First-principles data

beryllium zinc telluride BeZnTe2 (I-42d) / MACE-MPA-0 (machine-learned potential) / lowest q = 0 optical phonon frequency ν_opt (minus sign if imaginary) 67.12 cm-1
lanthanum gallium silicide LaGa2Si2 (P-3m1) / SevenNet-0 (machine-learned potential) / average volume per atom 21.5 Å³ per atom
K5AgO2Se (P4/mmm), on the lattice of K5AgO2Po / HSE06 / elastic tensor component C13 10.99 GPa / elastic tensor component C33 41.38 GPa / elastic tensor component C44 8.00 GPa / Hill-averaged Poisson ratio 0.259 / longitudinal sound velocity vl (polycrystalline) 3.548 km/s / speed of sound (shear waves, polycrystal) 2.023 km/s
Cd2BiSbO6 (R-3) / PBEsol+D3 / hole effective mass mh* harmonically averaged over directions 1.686 m_0
tin hafnium oxide Sn3HfO8 (C222), on the lattice of Sn3GeO8 / vdW-DF2 / electron effective mass 0.29 m_0
COSe (R3m), on the lattice of COS / HSE06+D3 / average nearest-neighbor distance 1.339 angstrom / mean first-shell distance at the Se site 1.700 angstrom
intermetallic PdIn (C2/m) / r2SCAN / average volume per atom 18.7 Å³ per atom
Ga2Al2NP3 (P3m1), -1.5% uniaxial strain along [0001] / r2SCAN / average volume per atom 17.6 Å³ per atom
VNiGa (P63/mmc) / r2SCAN+rVV10 / average volume per atom 12.4 Å³ per atom
Nb4V4Ru4Al3Ga (P-43m) / optB88-vdW / DOS within ~0.4 eV of EF 0.522 states/eV per atom / spin polarization P close to the Fermi level 3.48 % / highest spin moment of any atom 2.102 μB
chromium titanium tungsten nitride Cr2TiW2N5 (P3m1), +1% biaxial strain in the (0001) plane / PET-OMat-S (machine-learned potential) / strain energy per atom 3.412 meV/atom / average in-plane stress (σxx + σyy)/2 (tensile > 0) 5.642 GPa
PbZnSeTe (Cc) / PBEsol / hole effective mass mh* harmonically averaged over directions 0.385 m_0
Ca2ZnTe3 (Immm) / PBEsol / hole effective mass mh* harmonically averaged over directions 0.252 m_0 / Voigt–Reuss–Hill shear modulus 12.56 GPa / E_VRH 34.45 GPa / Hill-averaged Poisson ratio 0.371 / longitudinal sound velocity vl (polycrystalline) 3.466 km/s
MnCo2Sn (Fm-3m), +3% uniaxial strain along [110] / r2SCAN / DOS within ~0.2 eV of EF 0.476 states/eV per atom / average band velocity magnitude at EF 4.560 10⁵ m/s / spin polarization P close to the Fermi level 7.97 % / highest spin moment of any atom 3.491 μB / orbital magnetic moment μL of the most magnetic species 0.020 μB / strain energy per atom 8.557 meV/atom; vs experiment: unstrained MnCo2Sn (L2_1, Fm-3m): ordered moment = 3.6 μB (for Mn)
intermetallic Ni2In (Cmcm) / r2SCAN / average volume per atom 13.5 Å³ per atom; vs experiment: Ni2In (P63/mmc): volume = 12.97 Å³/atom (diffraction)
RbCrSe2O8 (P-3) / HSE06 / density 3.705 g/cm3 / average nearest-neighbor distance 1.784 angstrom / lattice parameter a 4.988 angstrom / unit cell dimension c 8.807 angstrom / mean distance d_avg of the 4 nearest atoms from the Se site 1.641 angstrom
Y4CoNi3Sn2 (Cm) / r2SCAN / lattice parameter a 7.713 angstrom / b-axis lattice constant 7.551 angstrom / unit cell dimension c 7.181 angstrom / density 6.826 g/cm3 / average nearest-neighbor distance 2.624 angstrom / lattice parameter β (conventional cell) 105.6 degrees
PbMg2SeTe2 (Cm) / PBEsol / theoretical lowest direct band-gap energy E_dir 1.829 eV
intermetallic TiCo (Pm-3m), -3.6% uniaxial strain along [111], other dimensions held / vdW-DF / theoretical Eg 0.00 eV; vs experiment: unstrained TiCo (Pm-3m): band gap = 0 eV (a metal, no gap)
MgV3N (Pm-3m) / PET-OMat-S (machine-learned potential) / lowest q = 0 optical phonon frequency ν_opt (minus sign if imaginary) 121.2 cm-1
titanium tantalum vanadium carbide Ti2TaV3C4 (P-3m1) / PBEsol / DOS within ~0.2 eV of EF 0.534 states/eV per atom / spin polarization P close to the Fermi level 6.51 % / highest spin moment of any atom 0.518 μB
Ba2ScBiTi2O9 (Cmmm) / r2SCAN / heat of formation -3.09 eV/atom
hafnium tungstate (P-3m1) / HSE06+D3 / average volume per atom 16.7 Å³ per atom
Li2RaSiSe4 (I-42m), on the lattice of Li2RaGeSe4 / r2SCAN / theoretical lowest direct band-gap energy E_dir 2.530 eV